We ran PBE on Sr<sub>2</sub>ZrNbO<sub>6</sub> (P4/mmm) and found that its bulk modulus K is 162 GPa.
When YSc<sub>2</sub>AlN<sub>4</sub> (C2/m) (under biaxial strain of +2% in the (100) plane, other dimensions fixed) is calculated with LDA, the computed energy band gap is 0.38 eV.
We ran PBE on a two-dimensional (2D) nanosheet of Sn<sub>3</sub>V<sub>2</sub>O<sub>8</sub> (+2.4% in-plane biaxial strain) and found that its CBM effective mass is 1.29 m_0.
We ran PBEsol on PdRh2O4 (Fd-3m) and found that its ρ<sub>calc</sub> is 7.650 g/cm³, its mean nearest-neighbor separation is 2.042 Å, its lattice constant a is 8.677 Å and its average of the 4 shortest interatomic distances from the Pd site is 2.152 Å.
We ran PBE on h-MgO (P6<sub>3</sub>/mmc) (-2.4% (11-20) biaxial strain) and found that its lattice constant a is 3.479 Å, its c lattice constant is 4.129 Å, its ρ<sub>calc</sub> is 3.017 g/cm³, its mean nearest-neighbor separation is 2.033 Å, its minimum first-shell distance around Mg is 2.033 Å and its first-shell Mg bond distance (max.) is 2.064 Å. Experimentally, unstrained MgO (magnesia, Fm-3m) has a density of 3.58 g/cm³.
When RuCo4Si10 (C2/m) (at 8 GPa) is calculated with PBE, the volume is 12.6 Å³/atom.
We ran PBE on Rb<sub>4</sub>HCl<sub>3</sub> (P4/mmm) (-1% (100) biaxial strain) and found that its computed minimum direct band gap is 3.539 eV.
We ran PBE0@PBE on MgCdTe2 (P-4m2) (+2.4% uniaxial strain along [001]) and found that its computed energy band gap is 2.90 eV.
We ran PBEsol on elpasolite (K<sub>2</sub>NaAlF<sub>6</sub>) and found that its volume is 13.4 Å³/atom. As measured, K2NaAlF6 (Fm-3m) has a volume of 13.36 Å³/atom (diffraction).
When Sr<sub>2</sub>SnTiO<sub>6</sub> (I4/m) is calculated with PBE, the lowest zone-center optical phonon frequency (negative if imaginary) is -45.32 1/cm.
We ran WC on MoFe2Al (Fm-3m) (remark: not the ground state) and found that its density of states within about 0.2 eV of the Fermi energy is 0.908 states/eV per atom, its average electron speed at the Fermi level is 1.803 10⁵ m/s, its spin polarization P close to the Fermi level is 83.97 % and its maximum site-projected spin moment is 0.468 Bohr magnetons.
When ordered Hf<sub>0.5</sub>Zr<sub>0.5</sub>O<sub>2</sub> (Pc) (at 16 GPa) is calculated with r2SCAN, the first-shell O bond distance (max.) is 2.219 Å and the change in cell volume is -8.991 %.
When Ta3NbSe10 (Pmm2) is calculated with r2SCAN, the ρ<sub>calc</sub> is 6.450 g/cm³, the mean nearest-neighbor separation is 2.466 Å, the lattice constant a is 4.901 Å, the unit-cell edge length b is 9.380 Å, the c lattice constant is 7.982 Å and the mean first-shell distance ⟨R⟩ for the Se site is 2.548 Å.
We ran PBE+D3(BJ) on CuScPCl (R3m) and found that its E<sub>form</sub> is -0.71 eV/atom.
We ran rev-vdW-DF2 on Ge<sub>2</sub>SiC (P3m1) (at 1 GPa) and found that its lattice constant a is 3.019 Å, its c lattice constant is 8.256 Å, its ρ<sub>calc</sub> is 4.723 g/cm³, its mean nearest-neighbor separation is 2.059 Å, its minimum first-shell distance around C is 1.847 Å and its first-shell C bond distance (max.) is 2.032 Å.
We ran PBE on Al2PSb (R3m) (-1% biaxial strain in the (0001) plane) and found that its lowest zone-center optical phonon frequency (negative if imaginary) is 73.87 1/cm.
We ran PBEsol on Li3NiC4 (Immm) (on the lattice of Sc3NiC4) and found that its mean nearest-neighbor separation is 1.782 Å and its mean first-shell distance ⟨R⟩ for the Li site is 2.378 Å.
When Cd<sub>2</sub>InVAs<sub>4</sub> (I-4) is calculated with PET-OMAD-S (machine-learned potential), the lowest zone-center optical phonon frequency (negative if imaginary) is 40.50 1/cm.
When Li<sub>2</sub>InSn (Fm-3m) (at 2 GPa) is calculated with PET-OMAD-S (machine-learned potential) (remark: without LO-TO splitting), the maximum zone-center phonon frequency (no LO-TO splitting) is 315 1/cm.
When ordered Zn<sub>3</sub>As<sub>1.5</sub>P<sub>0.5</sub> (R-3m) is calculated with PET-MAD-S 1.6 (machine-learned potential), the bulk modulus K is 70 GPa.
When Pt<sub>3</sub>SSe<sub>5</sub> (P3m1) (under biaxial strain of +3% in the (0001) plane, other dimensions fixed) is calculated with rev-vdW-DF2, the density of states within about 0.2 eV of the Fermi energy is 0.226 states/eV per atom, the E<sub>strained</sub> − E<sub>unstrained</sub> is 25.11 meV atom⁻¹ and the mean in-plane stress σ<sub>∥</sub> (positive = tensile) is 6.289 GPa.
When GaAl<sub>6</sub>P<sub>7</sub> (Cm) (under biaxial strain of -3% in the (010) plane, other dimensions fixed) is calculated with PBE0, the computed minimum direct band gap is 2.984 eV.
We ran PBEsol on SrAl2ZrO6 (R32) and found that its volume is 10.2 Å³/atom.
We ran PBEsol on VO<sub>2</sub> (Fm-3m) and found that its ρ<sub>calc</sub> is 5.317 g/cm³, its mean nearest-neighbor separation is 2.034 Å, its lattice constant a is 4.697 Å and its minimum pair distance r<sub>min</sub> around V sites is 2.034 Å. In experiments on VO2 (P21/c), the density is 4.65 g/cm³.